First-principles data

Crystal & Symmetry & Case & Method & Remark & Result & observed \\
\hline
cubic BaTiO3 & Pm-3m & - & DFT (PBE) & - & G_Hill 106.9 GPa; VRH Young's modulus 263.2 GPa; elastic stiffness constant C11 283.2 GPa; elastic stiffness constant C12 103.1 GPa; elastic stiffness constant C44 119.9 GPa & Young's modulus = 120 GPa (cubic, ceramic, above Tc), C11 = 214 GPa (cubic), C12 = 140 GPa (cubic), C44 = 108 GPa (cubic, single crystal, paraelectric phase); BaTiO3 (tetragonal, P4mm): shear modulus = 67 GPa (polycrystal, 293 K, isotropic average from single-crystal data) \\
tetragonal CaZn5O6 & P-4m2 & - & SevenNet-l3i5 (machine-learned potential) & - & G_Hill 22.87 GPa; VRH Young's modulus 64.47 GPa; elastic stiffness constant C11 186.2 GPa; elastic stiffness constant C12 66.54 GPa; elastic stiffness constant C13 107.1 GPa; elastic stiffness constant C33 133.8 GPa & - \\
MgO & F-43m & on the lattice of ZnO & DFT (PBE) & - & G_Hill 47.31 GPa; VRH Young's modulus 124.7 GPa; elastic stiffness constant C11 141.9 GPa; elastic stiffness constant C12 99.69 GPa; elastic stiffness constant C44 80.49 GPa & MgO (periclase, Fm-3m): shear modulus = 131 GPa (298 K, isotropic aggregate (VRH)); unstrained MgO (Fm-3m): Young's modulus = 310 GPa (ceramic, typical value) \\
rhombohedral MoCu5 & R-3c & - & MACE-MPA-0 (machine-learned potential) & - & G_Hill 46.05 GPa; VRH Young's modulus 126.4 GPa; elastic stiffness constant C11 248.7 GPa; elastic stiffness constant C12 155.7 GPa; elastic stiffness constant C13 109.5 GPa; elastic stiffness constant C33 241.8 GPa & - \\
cubic GeTe & Fm-3m & - & r2SCAN meta-GGA & - & G_Hill 46.19 GPa; VRH Young's modulus 107.5 GPa; elastic stiffness constant C11 163.6 GPa; elastic stiffness constant C12 -1.98 GPa; elastic stiffness constant C44 30.60 GPa; Poisson's ratio (Voigt–Reuss–Hill average) 0.163 & GeTe (R3m): shear modulus = 23.4 GPa (ultrasonic pulse-echo time of flight), Young's modulus = 50.9 GPa (resonant ultrasound spectroscopy at room temperature), Poisson's ratio = 0.27 (resonant ultrasound spectroscopy at room temperature) \\
trigonal Al3PAsSb & P3m1 & - & DFT-LDA & - & G_Hill 39.96 GPa; VRH Young's modulus 100.8 GPa; elastic stiffness constant C11 129.8 GPa; elastic stiffness constant C12 42.64 GPa; elastic stiffness constant C13 36.18 GPa & - \\
trigonal InAl5N3P3 & P3m1 & - & PET-OMAD-S (machine-learned potential) & - & G_Hill 45.03 GPa; VRH Young's modulus 118.6 GPa; elastic stiffness constant C11 157.9 GPa; elastic stiffness constant C12 69.16 GPa; elastic stiffness constant C13 75.27 GPa; elastic stiffness constant C33 234.5 GPa & - \\
Al8PAs7 & Pm & - & GFN1-xTB (tight binding) & - & G_Hill 28.77 GPa; VRH Young's modulus 75.66 GPa; Poisson's ratio (Voigt–Reuss–Hill average) 0.315; Vickers hardness predicted by an empirical model 4.344 GPa; speed of sound (longitudinal, polycrystalline) 5.364 km s⁻¹; transverse elastic wave velocity in the polycrystal 2.787 km s⁻¹ & - \\
cubic elemental silicon (Si) & Ia-3 & - & DFT-LDA & doubtful & G_Hill 67.27 GPa; VRH Young's modulus 162.6 GPa; Poisson's ratio (Voigt–Reuss–Hill average) 0.209; Vickers hardness predicted by an empirical model 10.16 GPa; speed of sound (longitudinal, polycrystalline) 8.386 km s⁻¹; transverse elastic wave velocity in the polycrystal 5.088 km s⁻¹ & Si (Fd-3m): shear modulus = 63.7 GPa (300 K, sqrt(C44(C11-C12)/2) from single-crystal constants), microindentation hardness = 1150 kgf/mm²; Si (diamond structure, Fd-3m): longitudinal speed of sound = 8433 m/s, or 8.433 km/s; Si (diamond, Fd-3m): transverse speed of sound = 5845 m/s (298 K); Si (phase not stated): Young's modulus = 164 GPa (polycrystal, indentation modulus, as-grown fluidized-bed granules, nanoindentation), Poisson's ratio = 0.22 (isotropic average) \\
Zn6SSe5 & P3m1 & - & PET-MAD-S 1.6 (machine-learned potential) & - & G_Hill 29.58 GPa; VRH Young's modulus 76.70 GPa; elastic stiffness constant C11 104.5 GPa; elastic stiffness constant C12 45.41 GPa; elastic stiffness constant C13 35.65 GPa; elastic stiffness constant C33 122.8 GPa & - \\
hexagonal WSSe & P-6m2 & - & r²SCAN+D3(BJ)-ATM & - & G_Hill 38.99 GPa; VRH Young's modulus 94.18 GPa; elastic stiffness constant C11 227.4 GPa; elastic stiffness constant C12 49.56 GPa; elastic stiffness constant C13 9.22 GPa & - \\
monoclinic ordered Hf0.5Zr0.5MoN2 & C2 & - & PET-OMat-S (machine-learned potential) & - & G_Hill 139.2 GPa; VRH Young's modulus 357.6 GPa; Γ-point frequency of the computational cell's topmost phonon branch 630.7 cm^-1; E_rel (reference: Pmm2 ordering, 46% unlike pairs) -107.7 meV per atom & - \\
Rb2PtH4 & I4/mmm & - & DFT (PBEsol) & - & G_Hill 7.09 GPa; VRH Young's modulus 18.50 GPa; elastic stiffness constant C11 21.48 GPa; elastic stiffness constant C12 11.15 GPa; elastic stiffness constant C13 11.73 GPa & - \\
orthorhombic In3P2As & Imm2 & - & DFT (PBE) & doubtful & G_Hill 27.80 GPa; VRH Young's modulus 71.05 GPa; Poisson's ratio (Voigt–Reuss–Hill average) 0.278; Vickers hardness predicted by an empirical model 4.198 GPa; speed of sound (longitudinal, polycrystalline) 4.333 km s⁻¹; transverse elastic wave velocity in the polycrystal 2.404 km s⁻¹ & - \\
monoclinic Co3Ni2Si10 & C2/m & - & GFN1-xTB (tight binding) & - & G_Hill 34.53 GPa; VRH Young's modulus 95.42 GPa; Poisson's ratio (Voigt–Reuss–Hill average) 0.382; speed of sound (longitudinal, polycrystalline) 6.314 km s⁻¹; transverse elastic wave velocity in the polycrystal 2.762 km s⁻¹; Debye temperature from elastic constants 384.7 K & - \\
tetragonal ordered YSc2.5Al0.5N4 & P4/mmm & - & PET-MAD-S 1.6 (machine-learned potential) & - & G_Hill 144.2 GPa; VRH Young's modulus 342.0 GPa; elastic stiffness constant C11 354.5 GPa; elastic stiffness constant C12 79.54 GPa; elastic stiffness constant C13 91.04 GPa; elastic stiffness constant C33 402.6 GPa & - \\